Computed values

hexagonal GdH₃O₃; MACE-MPA-0 (machine-learned potential); volume: 9.2 Å³/atom; vs measured: volume 9.00 Å³/atom (diffraction)
wurtzite SiGe; r2SCAN+rVV10; volume: 21.3 Å³/atom
VTiBa₂S₆ [P-3m1]; PBEsol; volume: 21.4 Å³/atom
InAsNi2O6 [R3]; CHGNet 0.3.0 (machine-learned potential); volume: 10.7 Å³/atom
ScInSi2O7 [C2], +2% biaxial strain in the (010) plane; PBEsol; volume: 12.0 Å³/atom
rock-salt HgTe [Fm-3m]; PET-OMat-S (machine-learned potential); volume: 29.1 Å³/atom; vs measured: HgTe (F-43m): volume 33.50 Å³/atom (diffraction)
CuAu-I ordered InGaAs₂, -0.5% biaxial strain parallel to (001); PBEsol; volume: 25.3 Å³/atom
hcp Pd [P63/mmc], at 4.5 GPa; SevenNet-l3i5 (machine-learned potential); volume: 15.1 Å³/atom; vs measured: Pd (Fm-3m) at ambient pressure: volume 14.75 Å³/atom (diffraction)
rock-salt NaBr, under 4 GPa pressure; PET-OMAD-S+D3(BJ) (machine-learned potential); volume: 21.8 Å³/atom; vs measured: NaBr (Fm-3m) at ambient pressure: volume 26.64 Å³/atom (diffraction)
AlRbSiO₄ [P6₃]; SevenNet-l3i5 (machine-learned potential); volume: 15.7 Å³/atom
AlCuNi [F-43m]; PET-OMat-S (machine-learned potential); volume: 14.3 Å³/atom
RuB₂ [Pmmn]; PBEsol; volume: 8.8 Å³/atom; vs measured: volume 8.97 Å³/atom (diffraction)
beta-Ga₂O₃ [C2/m]; PBEsol; volume: 10.6 Å³/atom; vs measured: volume 10.44 Å³/atom (273 K, diffraction)
NiAgAsCl [R3m], -0.8% biaxial strain parallel to (0001); PET-OMat-S (machine-learned potential); volume: 18.3 Å³/atom
Ga₃N₂P [P6₃mc]; SevenNet-l3i5 (machine-learned potential); volume: 14.4 Å³/atom
MgZnO2 [P3m1], P3m1 order with 25% unlike pairs; LDA; volume: 11.6 Å³/atom